First-principles data

titanium molybdenum aluminum carbide Ti₂MoAlC₂ [#186] / LDA / calculated band gap 0.00 eV
Ag1 Au2 Cu1 Na12 O8 [#38] / PBE+D3(BJ) / calculated band gap 1.45 eV
H8 Li3 N4 Na1 [#82] / HSE06@PBE / calculated band gap 4.13 eV
LaScO3 [R-3c], at 2 GPa / GGA-PBE / calculated band gap 4.12 eV [experimental value: LaScO3 (Pnma) at ambient pressure: band gap = 6.0 eV (onset of optical conductivity)]
rock-salt NaF [#225] / r²SCAN / calculated band gap 7.37 eV [experimental value: band gap = 11.5 eV (approximate)]
Mo1 S1 Te3 W1 [#156], +2.4% shear, axes [112̄0] and [0001] / PBE0 / calculated band gap 1.47 eV
indium gallium aluminum oxide In₂GaAlO₆ [#187], under 8 GPa pressure / GW (G₀W₀@PBEsol) / calculated band gap 4.16 eV
Ta-Ru-Ir-Co compound TaRuIrCo [#47], biaxial ε_∥ = -1%, (100) plane / r²SCAN / calculated band gap 0.00 eV
cadmium zinc bromide Cd₂ZnBr₆ [#164] / LDA / calculated band gap 2.68 eV
lithium bismuth tin oxide LiBiSn₂O₆ [#146], under 2 GPa pressure / GGA-PBEsol / calculated band gap 2.05 eV
S2 Sb2 Te1 [#139], under 4.5 GPa pressure / GGA-PBE / calculated band gap 0.00 eV
ordered In₀.₂Al₀.₈Sb [#8] / GGA-PBEsol / calculated band gap 1.02 eV
Mo1 S2 Te2 W1 [#187] / LDA / calculated band gap 0.18 eV
orthorhombic perovskite BaTiO₃ / GW (G₀W₀@PBE) / calculated band gap 3.72 eV [experimental value: BaTiO3 (tetragonal, P4mm): band gap = 3.3 eV]
indium aluminum oxide InAlO₃ [#155] / GW (G₀W₀@PBE) / calculated band gap 4.53 eV
tetragonal perovskite SrHfO₃ / GLLB-SC / calculated band gap 7.11 eV [experimental value: SrHfO3 (cubic perovskite, Pm-3m): band gap = 6.1 eV]
ordered Cd₀.₂₅Zn₀.₇₅S [#156] / SCAN / calculated band gap 2.09 eV [experimental value: Cd0.25Zn0.75S (alloy, P63mc): band gap = 3.2 eV (film, optical absorption)]
Ba3HfF10 [Pmmm], on the lattice of Pb3HfF10 / GGA-PBE / calculated band gap 5.02 eV
Al3 As1 P2 [#156] / GGA-PBE / calculated band gap 1.38 eV
Pt4 S1 Se4 Te3 [#8], biaxial ε_∥ = +3.6%, (001) plane / vdW-DF-cx / calculated band gap 0.00 eV
titanium lead sulfide TiPb₂S₆ [#164] / B3LYP (remark: doubtful: the step to a band edge, which was taken from another method's bands, may not hold here) / calculated band gap 0.91 eV
ordered Sn₀.₅Ge₀.₅Se [#26], biaxial ε_∥ = -0.75%, (001) plane / LDA / calculated band gap 0.47 eV
ordered GaP₀.₆₂₅As₀.₃₇₅ [#6] / GGA-PBE / calculated band gap 0.89 eV
molybdenum phosphide MoP [#187], -2.25% (0001) biaxial strain, out-of-plane dimension fixed / LDA / calculated band gap 0.00 eV [experimental value: unstrained MoP (P-6m2): band gap = 0 eV (a metal, no gap)]